compound, space group, case, measured, method, remark, result
WSSe, P-6m2, -, -, PBE+D3(BJ), -, mean atomic volume 18.6 Å³ per atom
CsPbSnI5, Fmmm, +0.5% uniaxial strain along [010], -, revPBE+D3(BJ), -, E(ε) − E(0) 0.111 meV/atom; uniaxial tensile stress (negative in compression) 0.172 GPa
BiSbSe₃, "R3m, No. 160", -, -, GGA-PBEsol, -, N(E) within ~0.2 eV of EF 0.192 states/eV per atom
AgSbTe₂, "P4₂/mmc, No. 131", -, -, GGA-PBE, -, N(E) within ~0.4 eV of EF 0.463 states/eV per atom; structural energy difference relative to the P4/mmm form 75.95 meV/atom
NiAuCo2In2, P3m1, -, -, GGA-PBEsol, -, mean atomic volume 14.3 Å³ per atom
Li2O, Fm-3m, +2.4% biaxial strain in the (001) plane, unstrained Li2O (Fm-3m): band gap 8.0 eV, PBE0@PBE, -, computed energy band gap 7.10 eV
Cu, Fm-3m, -, "shear modulus 48.3 GPa (293 K, isotropic aggregate), Young's modulus 120 GPa (293 K, soft), C11 170 GPa (fcc, single crystal, 298 K), C12 121.4 GPa (cubic, single crystal, 298 K)", rVV10, -, DOS at the Fermi level 0.308 states/eV per atom; Fermi velocity averaged over the Fermi surface 10.92 10⁵ m/s; G_VRH 48.17 GPa; Young's modulus (Voigt–Reuss–Hill average) 129.3 GPa; c11 170.0 GPa; c12 120.7 GPa
InS, -, "sheet, +3.2% uniaxial strain in its plane, at right angles to a shortest lattice vector, other dimensions held", -, LDA, -, conduction band minimum below the vacuum level 4.85 eV
ordered AlP₀.₇₅As₀.₂₅, "Amm2, No. 38", -, -, HSE06@PBE, -, computed energy band gap 2.02 eV
CdMnSeTe, "R3m, No. 160", -, -, LDA, not the ground state, magnetization M 1.24 μ_B/atom
PbGa₂H₂, "P3̄m1, No. 164", -, -, PET-OMat-S (machine-learned potential), -, heat of formation 0.21 eV per atom
InScGaAlO6, R3, -, -, MACE-MPA-0 (machine-learned potential), -, G_VRH 83.10 GPa; Young's modulus (Voigt–Reuss–Hill average) 216.5 GPa; c11 314.5 GPa; c12 142.7 GPa; c13 111.0 GPa; c33 293.1 GPa
Hf₃Se₄Te₂, "P3m1, No. 156", -, -, optB88-vdW, -, heat of formation -1.23 eV per atom
Cd₇S₃Se₂Te₂, "Imm2, No. 44", -0.5% biaxial strain in the (010) plane, -, PBE+D3(BJ), -, computed energy band gap 0.43 eV
HgPbSTe, "P3m1, No. 156", -, -, GGA-PBEsol, -, computed energy band gap 0.00 eV
4H-ZnS, "P6₃mc, No. 186", started as P63mc, "volume 19.81 Å³/atom (4-layer polytype, diffraction)", MACE-MPA-0 (machine-learned potential), -, mean atomic volume 20.2 Å³ per atom
t-ZrO₂, -, -, "ZrO2 (baddeleyite, P21/c): formation enthalpy -258.2 kcal/mol", PW91, doubtful: it includes the strain energy of another functional's geometry, heat of formation -3.52 eV per atom
ZnSn₃, "P6₃/mmc, No. 194", -, -, r²SCAN, -, N(E) within ~0.2 eV of EF 0.451 states/eV per atom
ordered Hf₀.₇₅Zr₀.₂₅N, "C2/m, No. 12", -, -, PET-MAD-S 1.6 (machine-learned potential), -, heat of formation -1.93 eV per atom
W4S7Se, P3m1, at 1 GPa, -, PBE+D3(BJ), -, mh* (harmonic average over directions) 0.757 m_e
Cd₄SnS₆, "Cc, No. 9", -, -, GGA-PBEsol, -, average distance from the Sn site to its 4 nearest neighbors 2.364 Å
SrHfPt2, Amm2, -, -, PET-OMAD-S (machine-learned potential), without LO-TO splitting, highest Γ-point phonon frequency 177 1/cm
Na6GeSe, P-6m2, -, -, GGA-PBEsol, -, mass density 2.272 g cm⁻³; mean nearest-neighbour distance 2.942 Å; cell parameter a 5.157 Å; cell length c 9.189 Å; average distance from the Ge site to its 11 nearest neighbors 3.152 Å
ordered Ta₁.₅Nb₀.₅O₅, "Amm2, No. 38", -, -, GGA-PBE, -, heat of formation -2.78 eV per atom
33R-SiC, R3m, -, SiC (P3m1): volume 10.34 Å³/atom (diffraction), EDIP (force field), -, mean atomic volume 10.4 Å³ per atom
M'-YTaO4, P2/c, -, "optical gap 5.1 eV (at an unstated temperature, from absorption and luminescence, on a powder)", HSE06@PBE, -, computed energy band gap 5.93 eV
In2GaBi3, Imm2, -, -, GGA-PBEsol, -, computed energy band gap 0.00 eV
orthorhombic FeS₂, -, -, -, TPSS, -, computed energy band gap 1.02 eV
MoReS2Se2, P-6m2, -, -, PBE+D3(BJ), -, N(E) within ~0.2 eV of EF 0.387 states/eV per atom
NaMgSb, "P4/nmm, No. 129", -, volume 27.57 Å³/atom (diffraction), PBEsol+D3(BJ)-ATM, -, mean atomic volume 25.5 Å³ per atom
ZB GaAs, -, +1.5% shear strain between [110] and [001], -, MACE-MPA-0 (machine-learned potential), -, E(ε) − E(0) 0.758 meV/atom; shear stress 0.687 GPa
Ca2NCl, R-3m, -3% uniaxial strain along [0001], -, PET-OMAD-S (machine-learned potential), -, E(ε) − E(0) 4.962 meV/atom; uniaxial tensile stress (negative in compression) -2.819 GPa